tetragonal Mg2Lu2Zr (I4/mmm, tetragonal) by PET-OMAD-S (machine-learned potential) => shear modulus (Hill average) 28.48 GPa, Young's modulus (Hill average) 71.20 GPa, elastic constant C11 88.43 GPa, elastic constant C12 17.34 GPa, elastic constant C13 36.61 GPa, elastic constant C33 68.96 GPa
orthorhombic Ta3Ru (Immm, orthorhombic) by MS0 => volume 16.4 Å³/atom
tetragonal MgSc2Zr (P4/mmm, tetragonal) by MACE-MPA-0 (machine-learned potential) => formation energy -0.05 eV/atom
rhombohedral Bi4Se2S (R-3m, rhombohedral) by rVV10 => density of states within about 0.2 eV of the Fermi level 0.128 states/eV per atom, shear modulus (Hill average) 18.23 GPa, Young's modulus (Hill average) 47.39 GPa, elastic constant C11 74.50 GPa, elastic constant C12 30.99 GPa, elastic constant C13 28.51 GPa
Al4GeHfO10 (Amm2), at 2.5 GPa by PBEsol => calculated smallest direct gap 4.011 eV
Ba3SrTa2S9 (P-3m1) by MACE-MPA-0 (machine-learned potential) => bulk modulus 46 GPa
Mo2Si3C5 (R3m), +1% biaxial strain in the (0001) plane by PET-OMat-S (machine-learned potential) => energy relative to the unstrained cell 2.649 meV/atom, mean in-plane stress, positive in tension 3.749 GPa
tetragonal Li2MgGeTe4 (I-4, tetragonal) by HSE06 => formation energy -0.73 eV/atom
triclinic In2AlGaS4 (P1, triclinic) by HSE06 => formation energy -0.77 eV/atom
monoclinic tin dioxide (SnO2) (C2/m, monoclinic) by LDA => volume 14.1 Å³/atom [experiment: SnO2 (P42/mnm): volume = 11.92 Å³/atom (diffraction)]
monoclinic TiTa2VC2 (Pm, monoclinic) by PBEsol => lowest optical phonon at the zone centre (negative if imaginary) 147.8 cm⁻¹, electron-phonon coupling constant λ 0.187, electrons' mean free path at 300 K 10.10 nm
MgCdO2 (R3m) by PBEsol (remark: doubtful) => mean electronic relative permittivity 4.870, long-wavelength refractive index (mean over directions) 2.207